DFT results

antifluorite Mg2Sn in Fm-3m by DFT (r2SCAN) -> V/N 26 Å³ per atom; vs expt.: volume = 25.80 Å³/atom (diffraction)
ordered AlSe0.75S0.25 in P3m1 by MACE-MPA-0+D3(BJ) (machine-learned potential) -> V/N 24 Å³ per atom
ordered Hf0.5Zr0.5SiO4 in C2/m by DFT (r2SCAN) -> V/N 13 Å³ per atom
InAlS3 in C2/m by MACE-MPA-0 (machine-learned potential) -> V/N 21 Å³ per atom